{"formula": "rhombohedral YNi₄O₈", "sg": "R3̄m, no. 166", "case": "double counting: following, bands: pbesol, kelvin: 600", "xc": "PBEsol+DMFT at 600 K, paramagnetic", "paramagnetic DMFT band gap [eV]": 0.0, "long-lived local magnetic moment (DMFT) [Bohr magnetons]": 1.83, "equal-time local moment from DMFT [Bohr magnetons]": 1.877}
{"formula": "orthorhombic HfZnAl", "sg": "Imma, no. 74", "xc": "r²SCAN", "density [g/cc]": 9.09, "energy above the convex hull of competing phases [meV/atom]": -7, "cohesion energy [eV atom⁻¹]": 4.27, "electronic density of states at the Fermi level N(E_F) [per eV per atom]": 0.51}
{"formula": "monoclinic Ta₂BeSi", "sg": "P2₁/m, no. 11", "case": "(101̄) facet", "xc": "r²SCAN", "surface formation energy [J m⁻²]": 3.12}
{"formula": "stillwellite-type CaBPO₅", "xc": "r²SCAN", "net magnetic moment μ [μ_B/atom]": 0.00}
{"formula": "trigonal DyFe₂Al", "sg": "P3̄m1, no. 164", "xc": "r²SCAN", "density [g/cc]": 7.50, "energy above the convex hull of competing phases [meV/atom]": 62, "electronic density of states at the Fermi level N(E_F) [per eV per atom]": 0.54}
{"formula": "Sc3MgC4", "sg": "Immm", "xc": "r²SCAN", "density [g/cc]": 3.04, "energy above the convex hull of competing phases [meV/atom]": 473, "cohesion energy [eV atom⁻¹]": 5.54, "electronic density of states at the Fermi level N(E_F) [per eV per atom]": 0.34}
{"formula": "orthorhombic GaAsS₃", "sg": "Cmc2₁, no. 36", "xc": "G₀W₀@r²SCAN (with r²SCAN's spin-orbit coupling added)", "calculated lowest direct G₀W₀ quasiparticle gap including SOC [eV]": 2.23, "calculated ΔE_g (direct minus fundamental, SOC-corrected G0W0) [eV]": 0.80}
{"formula": "monoclinic Fe₃Pd₄", "sg": "C2/m, no. 12", "xc": "r²SCAN", "density [g/cc]": 10.09, "energy above the convex hull of competing phases [meV/atom]": 35, "cohesion energy [eV atom⁻¹]": 4.45, "electronic density of states at the Fermi level N(E_F) [per eV per atom]": 0.53}
{"formula": "rhombohedral ordered Hf₀.₈Ti₀.₂N", "sg": "R3̄m, no. 166", "xc": "r²SCAN", "net magnetic moment μ [μ_B/atom]": 0.00}
{"formula": "monoclinic ordered Hg₀.₅Cd₀.₅Se₀.₅S₀.₅", "sg": "Cc, no. 9", "xc": "HSE", "calculated bandgap [eV]": 0.89}
{"formula": "pyrochlore Lu₂V₂O₇", "sg": "Fd3̄m, no. 227", "case": "transition: Curie", "xc": "HSE06 fit to orders", "mean-field Curie temperature from HSE06 energy mapping [K]": 55, "θ_CW (HSE06, fit to magnetic configurations) [K]": 55, "HSE06 spin-wave bandwidth from exchange constants fitted to magnetic orderings [meV]": 38, "spin-wave stiffness constant from a fit to HSE06 energies of magnetic configurations [meV Å²]": 57, "measured": "Curie-Weiss temperature = 97.4 K (from the high-temperature magnetic susceptibility, on a powder)"}
{"formula": "Zr5As2Te4", "sg": "R-3m", "xc": "r²SCAN+rVV10", "density [g/cc]": 6.91, "energy above the convex hull of competing phases [meV/atom]": 12, "cohesion energy [eV atom⁻¹]": 5.35, "electronic density of states at the Fermi level N(E_F) [per eV per atom]": 0.28}
{"formula": "triclinic Te₁₇Se₁₂", "sg": "P1, no. 1", "xc": "G₀W₀@r²SCAN (with r²SCAN's spin-orbit coupling added)", "calculated lowest direct G₀W₀ quasiparticle gap including SOC [eV]": 1.01, "calculated ΔE_g (direct minus fundamental, SOC-corrected G0W0) [eV]": 0.06}
{"formula": "rhombohedral CdGaPS", "sg": "R3m, no. 160", "xc": "diffusion Monte Carlo on cohesion (with LDA's fixed nodes)", "DMC cohesive energy [eV atom⁻¹]": 3.14}
{"formula": "BiNiO(AsO4)", "sg": "P-1", "xc": "r²SCAN+U", "bulk modulus K [GPa]": 76}
{"formula": "hexagonal WSeS", "sg": "P6̄m2, no. 187", "xc": "G0W0 with spin-orbit coupling", "calculated bandgap [eV]": 1.11, "measured": "WSeS (P3m1): optical gap = 1.84 eV (film, 1 layer, photoluminescence band centre)"}
{"formula": "cubic PbMn₇O₁₂", "sg": "Im3̄, no. 204", "xc": "r²SCAN", "maximum on-site magnetic moment [Bohr magnetons]": 3.36, "saturation magnetization [T]": 1.54, "spin polarization ratio at the Fermi energy (absolute value) [%]": 100, "measured": "PbMn7O12 (R-3): ordered moment = 3.64 μB (for Mn, the largest of three sites' main Fourier components, at 1.5 K, by neutron diffraction, on a powder)"}
{"formula": "monoclinic Ni₄AlGe₃", "sg": "Cm, no. 8", "xc": "r²SCAN", "net magnetic moment μ [μ_B/atom]": 0.00}
{"formula": "tetragonal Fe₃GaAl₂", "sg": "P4/mmm, no. 123", "case": "(110) facet", "xc": "r²SCAN", "workfunction [eV]": 4.52}
{"formula": "orthorhombic Ag₂SnTeS₂", "sg": "Cmc2₁, no. 36", "xc": "r²SCAN+rVV10", "density [g/cc]": 5.45, "energy above the convex hull of competing phases [meV/atom]": 79, "cohesion energy [eV atom⁻¹]": 3.30}
{"formula": "AlV3O9", "sg": "C2/c", "xc": "r²SCAN+U", "bulk modulus K [GPa]": 49}
{"formula": "orthorhombic LiCaBO₃", "sg": "Pbca, no. 61", "xc": "r²SCAN", "E_form [eV atom⁻¹]": -2.87}
{"formula": "orthorhombic Li₃CrO₄", "sg": "Pmn2₁, no. 31", "xc": "r²SCAN+U", "E_form [eV atom⁻¹]": -2.17}
{"formula": "YZr4O9", "sg": "P1", "case": "(1-11) surface", "xc": "r²SCAN", "remark": "may be polar", "surface formation energy [J m⁻²]": 1.10}